{"formula": "ReB3", "sg": "P-6m2", "xc": "r2SCAN", "density [g/cm^3]": 10.80, "decomposition energy ΔE_d (compound minus competing phases) [meV/atom]": 45, "E_coh [eV per atom]": 6.77, "DOS(E_F) [per eV per atom]": 0.11}
{"formula": "PtTa2Se2", "sg": "I4/mmm", "xc": "r2SCAN+rVV10", "enthalpy of formation [eV per atom]": -0.56}
{"formula": "Ti3Cu3O", "sg": "Fd-3m", "xc": "r2SCAN", "mean atomic volume [Å3/atom]": 12.4, "expt.": "volume = 12.68 Å³/atom (diffraction)"}
{"formula": "Al5Fe10Ta4Tb", "sg": "I4/mmm", "case": "double counting: fixed, bands: r2scan, kelvin: 600", "xc": "r2SCAN+DMFT at 600 K with a fixed double counting", "relative change in resistivity for a tenfold reduction in the assumed scattering rate [%]": 68}